Computed values

PBEsol predicts that the (0001) facet of beta-germanium(IV) nitride (6.2 Å slab) has a theoretical band gap of 1.2 eV. PW91 gives the (110) surface of TiNbRu2 (P4/mmm) (8.6 Å film) a theoretical band gap of 0.0 eV. PBE+D3(BJ) gives a two-dimensional crystal of monoclinic titanium trisulphide (P21/m) (2 ML) a theoretical band gap of 0.3 eV. In the lab, bulk TiS3 (P21/m) shows a band gap of 1.07 eV (optical absorption). HSE06@PBE gives a sheet of SnGeBr2I2 (P2/m) (3 layers) a theoretical band gap of 2.4 eV. rev-vdW-DF2 predicts that orthorhombic In2TeSe (Pmn21) (remark: doubtful: the gap is so narrow that the bands may be crossed or inverted) has a theoretical band gap of 0.1 eV. GW (G0W0@PBE) gives zinc-blende GaAs (F-43m) a theoretical band gap of 0.9 eV. In the lab, it shows a band gap of 1.42 eV (300 K, bulk). PBE predicts that ZnSnO3 (C2/m) has a theoretical band gap of 1.8 eV. In the lab, ZnSnO3 (phase not stated) shows a band gap of 3.5 eV (1e+20 carriers per cm³). HSE06@PBE gives 2H beta-gallium(II) selenide a theoretical band gap of 1.6 eV. In the lab, it shows a band gap of 2.0 eV. PBEsol predicts that the (010) facet of monoclinic AlGaN2 (Cm) (4.7 Å slab) has a theoretical band gap of 1.6 eV. HSE06@PBE predicts that the (11-20) facet of aluminium nitride (6.3 Å slab) has a theoretical band gap of 4.0 eV. In the lab, bulk AlN (wurtzite, P63mc) shows a band gap of 6.3 eV (298 K). rSCAN gives rhombohedral Cu3TeS3Cl (R3m) a theoretical band gap of 0.9 eV. HSE06@PBE gives the (11-20) facet of rhombohedral Ge3Si (R3m) (slab thickness 9.8 Å, H-passivated) a theoretical band gap of 1.6 eV.